nickel molybdenum oxide (Ni2Mo3O8) [P6_3mc] was studied in r2SCAN+rVV10, where its highest magnetic moment on any atom equals 1.63 μ_B, its μ_0M_s equals 0.33 T and its energetic preference for ferromagnetism over the lowest-lying alternative ordering equals 2 meV per magnetic atom. Experiment gives it an ordered moment of 1.47 μB (hexagonal, polar honeycomb M2Mo3O8 type, single crystal, for Ni, 2 K, single-crystal neutron diffraction).

Within HSE06, Mg23RuMo8O48 [R3] is found to have a calculated E_g (with SOC) of 2.43 eV and a signed distance to the hull of all other phases (positive above) of 72 meV/atom.

scandium nickel arsenide (ScNiAs) [P-62m] was studied in r2SCAN, where its magnetic moment per atom equals 0.0 μ_B/atom.

Within the study of a defect (r2SCAN, against HSE06's band edges), a N-site vacancy in Zn3In3Al4SnSbN12 [P1] is found to have a defect formation energy at mid-gap under the most favorable growth conditions of 1.24 eV.